[HSE03] triclinic ordered Cd0.5Hg0.5Te0.75S0.25 (P1, triclinic), -3% uniaxial strain along [001], other dimensions held: computed band gap = 0.60 eV
[r²SCAN] ScZr4TiPb4 (P4/m): density = 9.076 g/cm³, mean distance to the nearest neighbour = 2.928 Å, lattice constant a = 7.648 Å, lattice constant c = 4.024 Å, mean distance from the Pb site to its 9 nearest neighbours = 3.016 Å
[MS2] tetragonal InCuBe2Te4 (I-42m, tetragonal): electron effective mass = 0.33 electron masses
[GGA-PBEsol] Cu2HgZrS2Te2 (C2), -2.25% uniaxial strain along [001], other dimensions held: hole mass (harmonic mean over directions) = 0.530 m_e
[MS1] Mg2AgGaTe3Se (Cm), Cm order with 50% unlike pairs (remark: doubtful: it includes the strain energy of another functional's geometry): energy relative to the Cm order with 67% unlike pairs = 15.88 meV/atom
[TM] cubic Co2W (Fd-3m, cubic), spins alternating (001) planes (remark: doubtful: the run may have ended in a false, metastable or unconverged electronic or spin state): magnetic moment = 0.19 μB per atom
[HSE06+D3] orthorhombic hydrogen chloride (HCl) (Pnma, orthorhombic), at 1.5 GPa: computed smallest direct gap = 7.416 eV, hole mass (harmonic mean over directions) = 1.382 m_e
[PET-OMAD-S (machine-learned potential)] MgCd2Hg2Se5 (C2/m): bulk modulus = 64 GPa
[rVV10] monoclinic C3H9ClSi (P2_1/m, monoclinic), +3% biaxial strain in the (100) plane, other dimensions held: computed band gap = 5.51 eV
[HSEsol] monoclinic ordered Sc3Sn0.5Ge0.5S2 (C2/m, monoclinic): density of states within about 0.4 eV of the Fermi level = 0.406 states/eV per atom
[r²SCAN] cubic AlGaCuPt (F-43m, cubic): lattice constant a = 6.050 Å, density = 10.66 g/cm³, mean distance to the nearest neighbour = 2.620 Å
[r²SCAN] tetragonal In2AgSb (P4/mmm, tetragonal): density of states within about 0.2 eV of the Fermi level = 0.404 states/eV per atom, mean Fermi velocity = 10.61 10⁵ m/s
[r²SCAN+D3(BJ)] monoclinic C2H5N3O3 (Cc, monoclinic): formation energy = -0.45 eV per atom
[rev-vdW-DF2] Hf4TaSe5Te5 (P3m1): density of states within about 0.4 eV of the Fermi level = 0.337 states/eV per atom
[r²SCAN] orthorhombic IrMo3Ta4 (Pmmm, orthorhombic), +2.4% biaxial strain in the (001) plane: longest distance from Ta to its first shell of neighbours = 2.846 Å, strain normal to the (001) plane = -2.340 %
[MACE-MPA-0 (machine-learned potential)] NaBa2Fe2N3 (C2/c): bulk modulus = 51 GPa
[GW (G0W0 from PBE)] CaTiPb2O6 (P4mm), +0.75% biaxial strain in the (001) plane: computed band gap = 1.39 eV
[PET-OMat-S (machine-learned potential)] hexagonal Al3Pd2Y (P6/mmm, hexagonal), on the lattice of UPd2Al3: shear modulus (Hill average) = 59.66 GPa, Young's modulus (Hill average) = 152.3 GPa, elastic constant C11 = 185.0 GPa, elastic constant C12 = 69.46 GPa, elastic constant C13 = 75.73 GPa, elastic constant C33 = 214.0 GPa
[GGA-PBEsol] cubic Zn7Pt (Fm-3m, cubic), +1% biaxial strain in the (110) plane (remark: doubtful: the k-mesh, or the interpolation on it, may be too coarse): volume = 14.0 Å³ per atom
[SG4] tetragonal ZnV7 (I4/mmm, tetragonal): density of states within about 0.2 eV of the Fermi level = 1.400 states/eV per atom
[HSE06] orthorhombic CuW4MoTa6 (Imm2, orthorhombic): density of states within about 0.4 eV of the Fermi level = 0.620 states/eV per atom
[GGA-PBEsol] Ag12CuIn3 (P4/mmm): volume = 17.1 Å³ per atom
[HSE06] orthorhombic MnCu2AgSe4 (Aem2, orthorhombic): magnetic moment = 0.25 μB per atom
[HSE12s] orthorhombic silver dicyanamide (AgC2N3) (Pnma, orthorhombic), -1.2% biaxial strain in the (100) plane: computed smallest direct gap = 5.244 eV
[r²SCAN] epsilon-Fe2N-type ditungsten carbide, -0.8% uniaxial strain along [0001]: lattice constant a = 5.251 Å, lattice constant c = 4.710 Å, density = 16.82 g/cm³, mean distance to the nearest neighbour = 2.103 Å, shortest distance from W to its first shell of neighbours = 2.098 Å, longest distance from W to its first shell of neighbours = 2.118 Å; vs expt.: unstrained W2C (β): density = 17.2 g/cm³; unstrained W2C (ε-Fe2N type, P-31m): a = 5.185, c = 4.723 Å (powder, sintered at 1920 K, composition about WC0.43-0.45, neutron diffraction)
[GGA-PBEsol] SnGe2SiS8 (P-4): formation energy = -0.42 eV per atom
[optB88-vdW] triclinic C26H26S2 (P-1, triclinic), at 4 GPa (remark: doubtful): hole mass (harmonic mean over directions) = 1.165 m_e
[HSE06+D3(BJ)] triclinic C16H16N2O4 (P-1, triclinic) (remark: doubtful: it includes the strain energy of another functional's geometry): formation energy = -0.24 eV per atom
[r²SCAN+D3(BJ)] CuGaAs2Se6 (P-31c): volume = 23.3 Å³ per atom
[MACE-MPA-0 (machine-learned potential)] VNi7 (P-6m2), on the lattice of HfNi7: bulk modulus = 139 GPa
[GGA-PBEsol] tetragonal RuFeLaBaO6 (P-42c, tetragonal): density of states within about 0.4 eV of the Fermi level = 0.539 states/eV per atom, spin polarisation near the Fermi level = -14.23 %, largest spin moment on one atom = 3.346 μB
[rigid-ion Morse (force field)] Ruddlesden–Popper Sr3Ti2O7 (I4/mmm), -1.5% biaxial strain in the (110) plane: volume = 12.8 Å³ per atom; vs expt.: unstrained Sr3Ti2O7 (I4/mmm): volume = 12.92 Å³/atom (diffraction)